Calculated properties

With GW (G₀W₀@PBE), we obtain for corundum-type In2O3 in R-3c a calculated lowest direct bandgap of 2.318 eV. When In2O3 (cubic bixbyite, Ia-3) is measured, the band gap is 2.9 eV.
With PBE, we obtain for Mo2WSe6 in P3m1 (keeping the WMo2S6 lattice) a calculated lowest direct bandgap of 1.484 eV.
Calculations on AlInP2 in P-4m2 (uniaxial [001] strain of -3%, laterally clamped) with GW (G₀W₀@PBE) yield a calculated lowest direct bandgap of 2.338 eV. In the lab, Al0.5In0.5P (alloy, F-43m) shows a smallest direct gap of 2.61 eV (film, 6e+17 carriers per cm³, p-type cladding layer in laser structure, photoreflectance).
Calculations on wurtzite MgSe with GW (G₀W₀@PBE) yield a calculated lowest direct bandgap of 4.047 eV. As measured, MgSe (zinc blende, F-43m) has a band gap of 4.05 eV (300 K).
Calculations on HfAl2MgO6 in R32 with PBE yield a calculated lowest direct bandgap of 3.760 eV.
Calculations on KNbO3 in Amm2 (+3% shear strain between [001] and [010]) with PBE0@PBE yield a calculated lowest direct bandgap of 5.434 eV.
Calculations on TiPbY2O6 in R32 with PBEsol+U yield a calculated lowest direct bandgap of 1.696 eV.
With PBE0@PBE, we obtain for a two-dimensional (2D) nanosheet of InSbSe2Te a calculated lowest direct bandgap of 2.202 eV.
With GW (G₀W₀@PBE), we obtain for GeSi3O8 in Pmmm a calculated lowest direct bandgap of 6.643 eV.
Calculations on Zr2SrBaO6 in P4/mmm ((001) in-plane biaxial strain of -1%) with HSE06@PBE yield a calculated lowest direct bandgap of 5.413 eV.
With HSE06@PBE, we obtain for ZnCdSSe in P3m1 ((0001) in-plane biaxial strain of -0.75%) a calculated lowest direct bandgap of 1.635 eV. Measurements on Cd0.5Zn0.5S0.5Se0.5 (wurtzite, P63mc) find a band gap of 2.43 eV (film, 300 K, optical transmission).
Calculations on CdPbTe2 in I4/mcm with r2SCAN yield a calculated lowest direct bandgap of 0.652 eV.
Calculations on a two-dimensional (2D) nanosheet of BiSbSeTe2 (+0.8% in-plane uniaxial strain perpendicular to the shortest lattice vector) with HSE06@PBE yield a calculated lowest direct bandgap of 1.395 eV.
With PBE0@PBE, we obtain for spinel Al2CdS4 a calculated lowest direct bandgap of 4.184 eV. In experiments on Al2CdS4 (I-4), the band gap is 3.82 eV (single crystal, 295 K, transmittance and reflectance).
With r²SCAN+D3(BJ)-ATM, we obtain for Ti2CaSrO6 in Cmmm a calculated lowest direct bandgap of 2.603 eV.
Calculations on beta-Sc3LaB4O12 in R32 (uniaxially strained by -3% along [1-100]) with PBE yield a calculated lowest direct bandgap of 4.434 eV.
With PBEsol, we obtain for Cd2SeTe in R3m ((0001) in-plane biaxial strain of +2%) a calculated lowest direct bandgap of 0.231 eV.
Calculations on Ga2AlLaO6 in R3 with HSE06 yield a calculated lowest direct bandgap of 4.961 eV.
Calculations on cubic TiBaO3 in Pm-3m (under biaxial strain of +2% in the (001) plane, other dimensions fixed) with GW (G₀W₀@PBE) yield a calculated lowest direct bandgap of 2.974 eV. In the lab, unstrained TiBaO3 (Pm-3m) shows a band gap of 3.41 eV (thermal gap from high-temperature equilibrium conductivity (above 600 C), conductivity minimum vs PO2).
Calculations on SnCdZn2O4 in Pm with SCAN yield a calculated lowest direct bandgap of 2.097 eV.
With GW (G₀W₀@PBE), we obtain for Mg2STe in P3m1 ((11-20) in-plane biaxial strain of -1.2%) a calculated lowest direct bandgap of 2.689 eV.
With HSE06+D3(BJ), we obtain for Mg4Te3Se in P-43m a calculated lowest direct bandgap of 3.050 eV.
With PBE0@PBE, we obtain for SnF2 in Fm-3m a calculated lowest direct bandgap of 5.239 eV.
Calculations on AlGa3P4 in R3m (sheared by +4.5% between the [1-100] and [11-20] axes) with PBEsol yield a calculated lowest direct bandgap of 1.506 eV.
Calculations on delafossite CuRhO2 in R-3m (+3% biaxial strain in the (0001) plane) with GLLB-SC yield a calculated lowest direct bandgap of 2.171 eV.
Calculations on ZnSiN2 in R3m (keeping the ZnGeN2 lattice) with PBE yield a calculated lowest direct bandgap of 0.297 eV.
Calculations on Ge3N4 in I-43d with GLLB-SC yield a calculated lowest direct bandgap of 3.287 eV.
Calculations on SnPbSSe in Amm2 (uniaxial [100] strain of +1.6%, laterally clamped) with vdW-DF-C09 yield a calculated lowest direct bandgap of 0.630 eV.
With PBEsol, we obtain for Ru2GeSi in P2_1 (uniaxially strained by +3% along [100]) (remark: doubtful: the gap is so narrow that the bands may be crossed or inverted) a calculated lowest direct bandgap of 0.206 eV. In experiments on unstrained RuSi0.5Ge0.5 (alloy, P213), the band gap is 0.2 eV (electrical transport).
Calculations on cubic ZrBaO3 (uniaxial [111] strain of +2.4%, laterally clamped) with HSE06@PBE yield a calculated lowest direct bandgap of 5.159 eV. In the lab, unstrained ZrBaO3 (cubic perovskite, Pm-3m) shows a smallest direct gap of 4.89 eV (UV-visible transmittance).
With PBE0, we obtain for GeHfO4 in Cmmm (on the lattice of GeTiO4) a calculated lowest direct bandgap of 4.402 eV.
With B3LYP, we obtain for Ti2HfBa3O9 in Pmm2 (uniaxially strained by +1.6% along [010]) a calculated lowest direct bandgap of 4.188 eV.